Within GGA-PBEsol, In2HfGeO7 [Cm, monoclinic] is found to have a calculated lowest direct bandgap of 2.491 eV. Sr2ScTaO6 [P4/mmm] (+1.8% shear strain between [110] and [001]) was studied in DFT-LDA, where its calculated lowest direct bandgap equals 1.244 eV. ScInGa2O6 [P-3m1, trigonal] (+4.5% [0001]/[1-100] shear strain) was studied in HSE03, where its calculated lowest direct bandgap equals 3.340 eV. HfZr3O8 [P-42m, tetragonal] (+2% (001) biaxial strain) was studied in HSE06@PBE, where its calculated lowest direct bandgap equals 5.846 eV. Within GW (G₀W₀@PBE), t-hafnium(IV) oxide is found to have a calculated lowest direct bandgap of 6.430 eV. As measured, HfO2 (monoclinic, P21/c) has a smallest direct gap of 5.61 eV (powder, 300 K, diffuse reflectance). chalcopyrite CGSe was studied in GGA-PBEsol (remark: doubtful: the gap is so narrow that the bands may be crossed or inverted), where its calculated lowest direct bandgap equals 0.138 eV. In experiments on it, the band gap is 1.67 eV (chalcopyrite, direct). In2GaAlS6 [R3, rhombohedral] (under an applied pressure of 1 GPa) was studied in PW91, where its calculated lowest direct bandgap equals 0.816 eV. Within GLLB-SC, GeSi3O8 [P3, trigonal] (-1.5% [1-100] uniaxial strain) is found to have a calculated lowest direct bandgap of 8.309 eV. cubic potassium metaaluminate (in the RbAlO2 lattice) was studied in DFT-LDA, where its calculated lowest direct bandgap equals 2.639 eV. Within revTPSS, KLiTaNbO6 [R3, rhombohedral] is found to have a calculated lowest direct bandgap of 2.815 eV. GeSi5N8 [I-4, tetragonal] was studied in GGA-PBEsol, where its calculated lowest direct bandgap equals 3.618 eV. AlH3 [R-3c] (-2.4% biaxial strain in the (0001) plane) was studied in HSEsol, where its calculated lowest direct bandgap equals 3.350 eV. Experiment gives unstrained AlH3 (R-3c) an optical gap of 3.72 eV (powder, UV-vis diffuse reflectance absorption edge). TiWO5 [Pm] was studied in optB88-vdW, where its calculated lowest direct bandgap equals 1.562 eV. Within GGA-PBE, Zn4SSeTe2 [P3m1, trigonal] is found to have a calculated lowest direct bandgap of 0.417 eV. Within r²SCAN, Al6MoO12 [R-3, rhombohedral] (+2.25% [11-20]/[1-100] shear strain) is found to have a calculated lowest direct bandgap of 2.791 eV. Within GW (G₀W₀@PBE), cubic BAs [F-43m] (+2.25% shear strain between [001] and [110]) is found to have a calculated lowest direct bandgap of 3.811 eV. Measurements on unstrained BAs (F-43m) find a smallest direct gap of 4.12 eV (298 K, ellipsometry).